| Crystal | Symmetry | Case | Method | Remark | Result | experimental value |
|---|---|---|---|---|---|---|
| NbCs3O8 | I-42m | - | DFT (LDA) | doubtful | hole effective mass (harmonic mean over directions) 4.455 m0 | - |
| Au3PdTh2 | P-6m2 | - | MACE-MPA-0 (machine-learned potential) | - | Voigt–Reuss–Hill shear modulus 16.44 GPa; E_Hill 46.91 GPa; elastic stiffness constant C11 165.0 GPa; elastic stiffness constant C12 141.8 GPa; elastic stiffness constant C13 77.10 GPa; elastic stiffness constant C33 108.0 GPa | - |
| AlGaIn2O6 | R3 | - | DFT-PBE | - | volume per atom 11.2 Å³ per atom | - |
| Hg2STe | P3m1 | uniaxial [0001] strain of +2% | PET-OMat-S (machine-learned potential) | without LO-TO splitting | maximum zone-center phonon frequency (no LO-TO splitting) 216 1/cm | - |
| Ga2PAs | P3m1 | (10-10) biaxial strain, ε = -3% | DFT-PBE | - | lowest q = 0 optical phonon frequency ν_opt (minus sign if imaginary) 55.61 1/cm | - |
| zinc-blende GaAs | F-43m | +1.6% uniaxial strain along [110] | GFN1-xTB (tight binding) | - | volume per atom 24.3 Å³ per atom | unstrained GaAs (F-43m): volume 22.59 Å³/atom (diffraction) |
| Sn2ZrBa3O9 | P4/mmm | 8 GPa | DFT-PBEsol | - | a 4.098 angstrom; unit cell dimension c 12.22 angstrom; crystallographic density Dx 7.156 g/cm^3; average nearest-neighbor distance 2.207 angstrom; smallest first-neighbour distance of oxygen 2.024 angstrom; distance from O to its farthest first-shell neighbor 2.062 angstrom | - |
| B2 CuPd | Pm-3m | 12 GPa | WC | doubtful | electronic DOS in a window of about ±0.2 eV centered on the Fermi energy 0.665 states/eV per atom | - |
| MoHfO4 | P21 | - | DFT-PBE | - | volume per atom 11.1 Å³ per atom | - |
| WTa2 | Fmmm | - | DFT (LDA) | - | theoretical band gap Eg 0.00 eV | - |
| CuAu-ordered InGaP2 | P-4m2 | - | SevenNet-0 (machine-learned potential) | without LO-TO splitting | maximum zone-center phonon frequency (no LO-TO splitting) 311 1/cm | InGaP2 (alloy, F-43m): highest zone-centre phonon 372 cm⁻¹ (infrared transmission) |
| OsSb2 | Pnnm | - | DFT-PBE | - | theoretical minimum vertical band gap 0.754 eV | - |